We ran PET-OMat-S (machine-learned potential) on hexagonal TiGe [P6<sub>3</sub>/mmc] and found that its cell volume per atom is 21.8 Å^3/atom.

When orthorhombic CaCl2 [Pnnm] is calculated with r²SCAN, the cell volume per atom is 28.1 Å^3/atom. Experiment gives it a volume of 28.09 Å³/atom (diffraction).

We ran PET-OMAD-S (machine-learned potential) on monoclinic GeSi<sub>2</sub>N<sub>4</sub> [Pm] and found that its cell volume per atom is 11.1 Å^3/atom.

When monoclinic Pb<sub>2</sub>Cd<sub>2</sub>Sn<sub>2</sub>TeSe<sub>5</sub> [Cm] is calculated with PET-OMat-S (machine-learned potential), the cell volume per atom is 28.2 Å^3/atom.

When monoclinic In<sub>2</sub>Al<sub>2</sub>PAs<sub>3</sub> [Cm] is calculated with PET-MAD-S 1.6+D3(BJ) (machine-learned potential), the cell volume per atom is 24.5 Å^3/atom.

When demicheleite-(Cl) (BiSCl) [Pnma] is calculated with PET-MAD-S 1.6+D3(BJ) (machine-learned potential), the cell volume per atom is 25.8 Å^3/atom. Measurements on it find a volume of 25.79 Å³/atom (diffraction).

We ran MACE-MPA-0 (machine-learned potential) on orthorhombic Au<sub>4</sub>In<sub>4</sub>SnSb<sub>3</sub> [Amm2] and found that its cell volume per atom is 26.1 Å^3/atom.

When hexagonal Hf<sub>3</sub>Ru<sub>3</sub>BiP<sub>2</sub> [P-6] is calculated with LDA, the cell volume per atom is 16.0 Å^3/atom.

When cubic ordered PbTe<sub>0.75</sub>Se<sub>0.25</sub> [Pm-3m] is calculated with GFN1-xTB (tight binding), the cell volume per atom is 29.2 Å^3/atom.

We ran PBEsol on hexagonal HfFePb [P-62m] and found that its cell volume per atom is 18.4 Å^3/atom.

We ran PET-MAD-S 1.6 (machine-learned potential) on B2 ZrOs and found that its cell volume per atom is 17.5 Å^3/atom. In the lab, it shows a volume of 17.37 Å³/atom (diffraction).

We ran PET-MAD-S 1.6 (machine-learned potential) on monoclinic Hf<sub>2</sub>V<sub>2</sub>CN<sub>3</sub> [C2/m] and found that its cell volume per atom is 10.4 Å^3/atom.